{"formula": "NaGaTe2", "sg": "I4/mcm", "xc": "r²SCAN+rVV10", "atomic volume [Å³/atom]": 28.3}
{"formula": "U2O2Se", "sg": "P-3m1, No. 164", "xc": "r²SCAN", "atomic volume [Å³/atom]": 18.8}
{"formula": "Y2CuTiO6", "sg": "P21/c, No. 14", "xc": "r²SCAN+U", "atomic volume [Å³/atom]": 11.4}
{"formula": "La2NiMnO6", "sg": "P21/c", "xc": "B3LYP", "atomic volume [Å³/atom]": 12.0}
{"formula": "hexagonal FeInO3", "observed": "volume = 11.67 Å³/atom (296 K, diffraction)", "xc": "GGA-PBE", "atomic volume [Å³/atom]": 12.1}
{"formula": "Co4O(PO4)2Cl", "sg": "Cc", "xc": "r²SCAN+U", "atomic volume [Å³/atom]": 12.5}
{"formula": "K2TlBiCl6", "sg": "Pc, No. 7", "xc": "r²SCAN+rVV10", "atomic volume [Å³/atom]": 30.7}
{"formula": "ordered HfI0.5Cl2.5", "sg": "Amm2, No. 38", "xc": "r²SCAN+rVV10", "atomic volume [Å³/atom]": 28.6}
{"formula": "Co2CrBr6", "sg": "Pnnm", "xc": "r²SCAN+U+rVV10", "atomic volume [Å³/atom]": 24.8}
{"formula": "CeZr3NbN5", "sg": "R3m, No. 160", "xc": "r²SCAN", "atomic volume [Å³/atom]": 12.4}
{"formula": "Ti3O5", "sg": "C2/m, No. 12", "observed": "Ti3O5 (Cmcm): volume = 10.77 Å³/atom (diffraction)", "xc": "r²SCAN", "atomic volume [Å³/atom]": 10.6}
{"formula": "CsYHgO3", "sg": "Cmcm", "xc": "r²SCAN+rVV10", "atomic volume [Å³/atom]": 20.5}
{"formula": "NaCaSb", "sg": "P-62m", "xc": "r²SCAN", "atomic volume [Å³/atom]": 28.9}
{"formula": "Mn18VO20", "sg": "P-42m, No. 111", "xc": "r²SCAN+U", "atomic volume [Å³/atom]": 13.5}
{"formula": "Hf5Si3N", "sg": "P63/mcm, No. 193", "xc": "r²SCAN", "atomic volume [Å³/atom]": 16.2}
{"formula": "HoTl", "sg": "Pm-3m, No. 221", "observed": "volume = 25.74 Å³/atom (diffraction)", "xc": "GGA-PBE", "atomic volume [Å³/atom]": 27.1}